[r²SCAN] L12 trititanium aluminide [Pm-3m, #221]: bulk elastic modulus = 109 GPa; vs experiment: Ti3Al (P63/mmc): bulk modulus 113 GPa
[r²SCAN] YRe4P2 [P4_2/mnm, #136]: bulk elastic modulus = 269 GPa
[r²SCAN] LiCuMg3S4 [R3m, #160]: bulk elastic modulus = 78 GPa
[r²SCAN] ThNi2RuBe2 [Cmmm, #65]: bulk elastic modulus = 163 GPa
[r²SCAN] VCo3 [Pm-3m]: bulk elastic modulus = 223 GPa
[r²SCAN] ZrGe3 [Cmcm, #63]: bulk elastic modulus = 108 GPa
[GGA-PBEsol] W2Mo2Re [I4/mmm, #139]: bulk elastic modulus = 318 GPa
[r²SCAN] DyNiAl2 [Cmcm, #63]: bulk elastic modulus = 99 GPa